Computed values

Formula & Symmetry & Case & Functional & Remark & V/N [Å³ per atom] & experiment \\
\hline
MnFeCoSn & F-43m & -0.75% uniaxial strain along [110] & DFT (PBEsol) & - & 13 & - \\
BaCuP & P63/mmc, No. 194 & - & rev-vdW-DF2 & - & 24 & - \\
TaSn2S4Se2 & P-3m1 & - & PBE+D3(BJ) & - & 22 & - \\
Mg3CoSi2O8 & Pmc21, No. 26 & - & rigid-ion Morse (force field) & - & 11 & - \\
HfTe2 & P-3m1, No. 164 & - & rev-vdW-DF2 & - & 31 & - \\
SrCaSn2O6 & Imm2, No. 44 & - & DFT (LDA) & - & 13 & - \\
AlB4N4P & R3m & - & GFN1-xTB (tight binding) & - & 8 & - \\
CuNiF4 & Cmmm, No. 65 & +1.5% uniaxial strain along [100] & DFT (PBE) & doubtful & 12 & - \\
Hg & P6/mmm & - & PBE+D3 & - & 28 & Hg (P21/c): volume 45.13 Å³/atom (diffraction) \\
Nb & Im-3m & - & DFT (r2SCAN) & - & 18 & volume 18.56 Å³/atom (diffraction) \\
Ti4PtNi3Si4 & Pm, No. 6 & -1.2% biaxial strain in the (001) plane & CHGNet 0.3.0 (machine-learned potential) & - & 14 & - \\
InVC2 & P3m1, No. 156 & -2% uniaxial strain along [0001] & PET-MAD-S 1.6 (machine-learned potential) & - & 14 & - \\
hexagonal WC & P-6m2, No. 187 & -1.5% biaxial strain in the (0001) plane & DFT (PBE) & - & 10 & unstrained WC (P-6m2): volume 10.38 Å³/atom (300 K, diffraction) \\
GeBiSbTe4 & R3m & +0.8% uniaxial strain along [1-100] & DFT (LDA) & - & 30 & - \\
InGaAl2P4 & P3m1 & - & r²SCAN+D3(BJ) & - & 21 & - \\
V2WC3 & P-62c, No. 190 & - & PET-OMAD-S (machine-learned potential) & - & 9 & - \\